Simulation summary

Within r2SCAN+rVV10, Hf2TaZrS8 (space group P3m1) is found to have a lattice constant a of 3.576 Å, a length of lattice vector c of 23.53 Å, a crystallographic density Dx of 5.644 g/cm^3 and an avg. NN distance rNN of 2.529 Å.

Within DFT-PBEsol, VO2(R) (parallel spins) is found to have a lattice constant a of 4.540 Å, a length of lattice vector c of 2.806 Å, a crystallographic density Dx of 4.763 g/cm^3 and an avg. NN distance rNN of 1.907 Å. In experiments on VO2 (C4 (rutile type), P42/mnm), the density is 4.65 g/cm³. In experiments on VO2 (R, P42/mnm), a = 4.55, c = 2.86 Å.

α-Sr2VO4 (space group I4/mmm) was studied in DFT (r2SCAN), where its lattice constant a equals 3.801 Å, its length of lattice vector c equals 12.72 Å, its crystallographic density Dx equals 5.243 g/cm^3 and its avg. NN distance rNN equals 2.100 Å. In the lab, Sr2VO4 (I4/mmm) shows a = 3.834, c = 12.587 Å (K2NiF4 type, 200 K, neutron powder diffraction).

Hf6CN2 (space group P-31m) was studied in DFT (r2SCAN), where its lattice constant a equals 5.610 Å, its length of lattice vector c equals 5.211 Å, its crystallographic density Dx equals 12.99 g/cm^3, its avg. NN distance rNN equals 2.261 Å, its shortest C–X distance (X in the first shell) equals 2.269 Å and its longest center-to-vertex distance in the C coordination polyhedron equals 2.269 Å.

Within DFT (r2SCAN), IrF4 (space group Fdd2) ((100) biaxial strain, ε = +0.5%) is found to have a lattice constant a of 9.199 Å, a lattice parameter b of 9.782 Å, a length of lattice vector c of 5.694 Å, a crystallographic density Dx of 6.954 g/cm^3, an avg. NN distance rNN of 1.927 Å and a shortest Ir–X distance (X in the first shell) of 1.873 Å. When IrF4 (Fdd2) is measured, a = 9.64 Å (296 K, X-ray powder diffraction, on the paper's own axes).

Within r2SCAN+D3(BJ), YBrClI (space group P-1) (uniaxial strain ε = -0.5% along [010]) is found to have a lattice constant a of 7.896 Å, a lattice parameter b of 7.916 Å, a length of lattice vector c of 7.982 Å, a crystallographic density Dx of 4.513 g/cm^3, an avg. NN distance rNN of 2.849 Å and a shortest Cl–X distance (X in the first shell) of 2.700 Å.

Ga2Al8P4Sb5As (space group C2) ((001) biaxial strain, ε = -1%) was studied in hybrid DFT (HSE06), where its lattice constant a equals 5.767 Å, its lattice parameter b equals 28.94 Å, its length of lattice vector c equals 5.879 Å, its crystallographic density Dx equals 3.936 g/cm^3, its avg. NN distance rNN equals 2.471 Å and its shortest Ga–X distance (X in the first shell) equals 2.430 Å.

Ba2Au4Zn3Ga (space group P-4m2) (+4.5% biaxial strain in the (001) plane) was studied in DFT (r2SCAN), where its lattice constant a equals 4.955 Å, its length of lattice vector c equals 9.608 Å, its crystallographic density Dx equals 9.349 g/cm^3, its avg. NN distance rNN equals 2.818 Å, its shortest Ba–X distance (X in the first shell) equals 3.408 Å and its longest center-to-vertex distance in the Ba coordination polyhedron equals 3.770 Å.

PtSi2O4 (space group P21/c) (uniaxial strain ε = -2% along [100]) was studied in r2SCAN+rVV10, where its lattice constant a equals 4.578 Å, its lattice parameter b equals 5.700 Å, its length of lattice vector c equals 6.212 Å, its crystallographic density Dx equals 7.181 g/cm^3, its avg. NN distance rNN equals 1.784 Å and its shortest O–X distance (X in the first shell) equals 1.740 Å.

Y6TaO12 (space group R-3) was studied in DFT-PBEsol, where its lattice constant a equals 9.728 Å, its length of lattice vector c equals 9.251 Å, its crystallographic density Dx equals 5.955 g/cm^3 and its avg. NN distance rNN equals 2.123 Å.

Within DFT (r2SCAN), Nb3Mo2Ru (space group Cmmm) ((001) biaxial strain, ε = +0.75%) is found to have a lattice constant a of 4.553 Å, a lattice parameter b of 13.69 Å, a length of lattice vector c of 6.370 Å, a crystallographic density Dx of 9.563 g/cm^3, an avg. NN distance rNN of 2.771 Å and a shortest Ru–X distance (X in the first shell) of 2.773 Å.

Within DFT-PBEsol, Co3Cu (space group P-6m2) ((0001) biaxial strain, ε = +0.8%) is found to have a lattice constant a of 2.481 Å, a length of lattice vector c of 8.037 Å, a crystallographic density Dx of 9.317 g/cm^3, an avg. NN distance rNN of 2.429 Å, a shortest Cu–X distance (X in the first shell) of 2.481 Å and a longest center-to-vertex distance in the Cu coordination polyhedron of 2.524 Å.

Within DFT (r2SCAN), Sr2CuZn2Sb3 (space group P63/mmc) (0.5 GPa) is found to have a lattice constant a of 4.508 Å, a length of lattice vector c of 24.19 Å, a crystallographic density Dx of 5.731 g/cm^3 and an avg. NN distance rNN of 2.835 Å.

Within DFT (r2SCAN), TaNb11 (space group Immm) ((010) biaxial strain, ε = +1%) is found to have a lattice constant a of 4.708 Å, a lattice parameter b of 9.246 Å, a length of lattice vector c of 9.969 Å, a crystallographic density Dx of 9.206 g/cm^3, an avg. NN distance rNN of 2.836 Å and a shortest Nb–X distance (X in the first shell) of 2.828 Å.

Ba2CoZnO2S2 (space group P3m1) ((0001) biaxial strain, ε = +3.6%) was studied in DFT (r2SCAN), where its lattice constant a equals 4.198 Å, its length of lattice vector c equals 11.52 Å, its crystallographic density Dx equals 4.678 g/cm^3, its avg. NN distance rNN equals 2.198 Å, its shortest O–X distance (X in the first shell) equals 1.835 Å and its longest center-to-vertex distance in the O coordination polyhedron equals 1.876 Å.

PbSnTeSe (space group Pmm2) (-0.5% uniaxial strain along [100]) was studied in hybrid DFT (HSE06), where its lattice constant a equals 4.391 Å, its lattice parameter b equals 6.282 Å, its length of lattice vector c equals 9.131 Å, its crystallographic density Dx equals 7.021 g/cm^3, its avg. NN distance rNN equals 2.999 Å and its shortest Te–X distance (X in the first shell) equals 3.066 Å.